First-principles data

GGA-PBEsol predicts that CaCdPb [P6̄2m, No. 189] (remark: doubtful) has a N(E) within ~0.2 eV of EF of 0.210 states/eV per atom.
GGA-PBE predicts that MnSnBi [Fmmm, No. 69] (-2.25% biaxial strain parallel to (010)) has a d_max from Mn to its first coordination shell of 2.964 Å and a relative change in the (010) interplanar spacing of 1.770 %.
GGA-PBEsol predicts that GeSi₂C₃ [I4̄m2, No. 119] has a mass density of 4.207 g/cm^3, a mean nearest-neighbour (NN) spacing of 1.905 Å, a unit-cell edge length a of 3.132 Å, a c lattice constant of 13.27 Å and a Ge-site bond length averaged over the 4 nearest neighbours of 1.960 Å.
DFT-LDA gives CuGaSeTe [I4mm] a formation energy from the elements of -0.10 eV atom⁻¹.
SevenNet-0 (machine-learned potential) gives In₃Na₅O₄ [C2/m, No. 12] a minimum optical phonon frequency ω_min at the Γ point (imaginary modes negative) of -68.18 cm^-1.
GGA-PBE predicts that NbAs₂ (niobium diarsenide) [I4/mmm, No. 139] has a minimum optical phonon frequency ω_min at the Γ point (imaginary modes negative) of 159.4 cm^-1.
GGA-PBE gives Dy₃Co₃As₄ [I4̄3d, No. 220] a V/N of 18.4 Å3/atom.
revPBE gives BaCaZr2O6 [P4/mmm] a calculated bandgap of 3.29 eV.
PET-OMAD-S (machine-learned potential) gives Pt₆GaSb [P4/mmm, No. 123] an incompressibility of 206 GPa.
PET-OMat-S (machine-learned potential) gives Ga₃P₂Sb [I4̄m2, No. 119] (in the Ga₃As₂Sb lattice) an elastic stiffness constant C44 of 42.45 GPa, a Poisson's ratio (Voigt–Reuss–Hill average) of 0.169, a longitudinal wave speed cL in a polycrystal of 4.536 km/s, an isotropic aggregate VS of 2.862 km/s and a Debye temperature from elastic constants of 317.2 K.
HSE predicts that Zn4S3Se [P3m1] has a calculated bandgap of 2.81 eV.
PW91 gives ordered Hf₀.₂₅Zr₀.₇₅S₂ [P4̄m2, No. 115] a conduction-band effective mass of 0.20 m₀.
GGA-PBEsol predicts that β-manganese dioxide (+4.5% [100]/[001] shear strain) has a magnetic moment per atom of 0.00 μB per atom.
DFT-LDA gives half-Heusler NbCoSb (+1.6% biaxial strain parallel to (001)) (remark: doubtful: the average over energy may be far from the value at the Fermi level itself, and can even change the other way) a N(E) within ~0.2 eV of EF of 1.526 states/eV per atom.
GGA-PBE predicts that NaLiSiH₆ [F4̄3m, No. 216] (+1% uniaxial strain parallel to [111]) has a V/N of 9.8 Å3/atom.
GGA-PBEsol gives a sheet of CdSMoO6 a calculated lowest direct bandgap of 3.217 eV.
TPSS gives B2 TiNi [Pm-3m] a V/N of 13.2 Å3/atom. When TiNi (P21/m) is measured, the volume is 13.68 Å³/atom (diffraction).
PET-MAD-S 1.6 (machine-learned potential) predicts that In₅GaP₅Sb [P3m1, No. 156] (remark: without LO-TO splitting) has a maximum zone-center phonon frequency (no LO-TO splitting) of 349 cm^-1.
TASK predicts that antifluorite lithium telluride [Fm3̄m, No. 225] (P = 2 GPa) has a conduction-band effective mass of 0.34 m₀.
PET-OMat-S (machine-learned potential) gives Eu₃PBi [P6̄m2, No. 187] (remark: without LO-TO splitting) a maximum zone-center phonon frequency (no LO-TO splitting) of 230 cm^-1.
WC predicts that Cd₂Mn₂O₇ [Fd3̄m, No. 227] has a formation energy from the elements of -1.44 eV atom⁻¹.
MACE-MPA-0 (machine-learned potential) predicts that Nb₄AlC₃ MAX phase (+2.4% [11̄00]/[112̄0] shear strain) has an energy difference ΔE with respect to the unstrained lattice of 2.960 meV per atom and a tangential stress of 3.017 GPa.
PBE+U predicts that Tl5VF9 [Pmc21] has a highest spin magnetic moment among all atomic sites of 0.990 Bohr magnetons.
SevenNet-l3i5 (machine-learned potential) gives HfTi₂C₃ [C2/m, No. 12] an incompressibility of 237 GPa.